Q: What does GGA-PBEsol give for tetragonal RuBiO3 (P4mm, tetragonal)?
A: The E_f is -0.91 eV per atom.

Q: What does PET-MAD-S 1.6 (machine-learned potential) give for orthorhombic Al3CuRu4Nb2 (Amm2, orthorhombic) (ε_biax = +0.8% in the (010) plane)?
A: The strain-induced change in total energy is 1.769 meV per atom and the average in-plane normal stress (+ tensile, − compressive) is 2.374 GPa.

Task: estimate the GGA-PBE result for orthorhombic Ga3Au (Amm2, orthorhombic) (ε_biax = +1.5% in the (001) plane).
Answer: calculated energy band gap 0.00 eV

Task: estimate the GGA-PBE result for monoclinic Hg3K2Ge2S8 (C2, monoclinic) (sheared by +2.25% between the [001] and [010] axes).
Answer: calculated energy band gap 1.55 eV
Experimentally, unstrained Hg3K2Ge2S8 (monoclinic, C2) has a band gap of 2.7 eV.

Task: estimate the HSE06@PBE result for triclinic GaAlIn2S6 (P1, triclinic).
Answer: calculated direct gap Eg,dir 2.533 eV

Task: estimate the GGA-PBEsol result for hexagonal CoTiGe (P-62m, hexagonal) (ε_biax = -0.8% in the (0001) plane).
Answer: calculated energy band gap 0.00 eV

Q: What does AM05 give for cubic MnRuLa2O6 (Fm-3m, cubic)?
A: The total magnetic moment per atom is 0.39 μB/atom.

Q: What does rigid-ion Morse (force field) give for orthorhombic TiSi2O6 (C222, orthorhombic) (ε_biax = -1% in the (001) plane)?
A: The strain-induced change in total energy is 1.156 meV per atom and the average in-plane normal stress (+ tensile, − compressive) is -1.195 GPa.

Q: What does GGA-PBE give for cubic V3NbC4 (Pm-3m, cubic)?
A: The volumetric mass density is 6.315 g cm⁻³, the ⟨dNN⟩ is 2.129 angstrom, the unit cell dimension a is 4.259 angstrom and the mean V-site bond distance (CN = 6) is 2.129 angstrom.

Task: estimate the r²SCAN result for monoclinic Au3NaS2 (C2/m, monoclinic) (external pressure of 6 GPa).
Answer: volumetric mass density 9.473 g cm⁻³, ⟨dNN⟩ 2.397 angstrom, minimum distance from S to its nearest neighbors 2.278 angstrom, longest S–neighbour distance in the first coordination sphere 2.427 angstrom and volume change -15.02 %

Q: What does r²SCAN give for rhombohedral Ni3TeO6 (R3, rhombohedral) (moments aligned ferromagnetically)?
A: The calculated energy band gap is 1.45 eV.
Measurements on Ni3TeO6 (R3) find a band gap of 2.6 eV (single crystal, optical transmittance).

Task: estimate the EAM (force field) result for tetragonal NiCo2Fe (P4/mmm, tetragonal).
Answer: bulk modulus 161 GPa

Q: What does DFT-LDA give for tetragonal ZnMgSe2 (P-4m2, tetragonal) (remark: without LO-TO splitting)?
A: The maximum zone-center phonon frequency (no LO-TO splitting) is 312 1/cm.

Q: What does PET-MAD-S 1.6 (machine-learned potential) give for Na2Ni2CS (P4mm) (+1% biaxial strain in the (001) plane) (remark: doubtful: it relaxed to a cell whose proportions differ from the given one's by over 8%)?
A: The strain-induced change in total energy is 1.917 meV per atom and the average in-plane normal stress (+ tensile, − compressive) is 1.389 GPa.

Task: estimate the GGA-PBE result for orthorhombic AlHfN (Pmn21, orthorhombic).
Answer: total density of states (TDOS) at EF 0.321 states/eV per atom

Task: estimate the DFT-LDA result for trigonal ZrHf2CN2 (P-3m1, trigonal).
Answer: density of states within about 0.2 eV of the Fermi energy 0.276 states/eV per atom

Task: estimate the PET-MAD-S 1.6+D3(BJ) (machine-learned potential) result for LaYN2 (C2/m) (+1.5% shear strain between [010] and [001]).
Answer: strain-induced change in total energy 1.101 meV per atom and σ_shear 1.411 GPa

Task: estimate the HSE result for rhombohedral CeC3O6H3 (R3m, rhombohedral).
Answer: largest atomic spin magnetic moment 0.977 Bohr magnetons

Task: estimate the Stillinger-Weber (force field) result for rhombohedral Zn2SeTe (R3m, rhombohedral) (uniaxial strain ∥ [0001]: +2%).
Answer: mean atomic volume 25.9 A^3/atom

Q: What does GGA-PBE give for YSc6InN8 (C2/m) (at 3 GPa)?
A: The mean atomic volume is 11.9 A^3/atom.

Task: estimate the PET-OMat-S (machine-learned potential) result for hexagonal Sn2InAg9 (P-6m2, hexagonal).
Answer: mean atomic volume 19.8 A^3/atom

Task: estimate the GGA-PBEsol result for rhombohedral YTlS2 (R-3m, rhombohedral) (remark: without LO-TO splitting).
Answer: maximum zone-center phonon frequency (no LO-TO splitting) 266 1/cm

Q: What does PBE+D3(BJ) give for trigonal ReHfS3Se (P3m1, trigonal) (sheared by +4.5% between the [1-100] and [0001] axes)?
A: The ⟨dNN⟩ is 2.482 angstrom, the minimum distance from Hf to its nearest neighbors is 2.501 angstrom and the longest Hf–neighbour distance in the first coordination sphere is 2.650 angstrom.

Q: What does GGA-PBE give for Ni3Pd3Sn2 (Pmm2)?
A: The E_f is -0.29 eV per atom.